{"formula": "Ga1 Ru2 Sc3", "sg": "P4/mmm", "xc": "MACE-MPA-0 (machine-learned potential)", "volume [Å³ per atom]": 17.3}
{"formula": "1T-TiS₂", "xc": "HSE06+D3(BJ)", "volume [Å³ per atom]": 17.7, "expt.": "volume 19.14 Å³/atom (diffraction)"}
{"formula": "Fe2RuB3", "sg": "R32", "xc": "GGA-PBEsol", "bulk modulus [GPa]": 315}
{"formula": "CuHg2GaSe3S", "sg": "Cm", "case": "Cm order with 50% unlike pairs", "xc": "r²SCAN", "energy relative to the Cm order with 67% unlike pairs [meV/atom]": -8.373}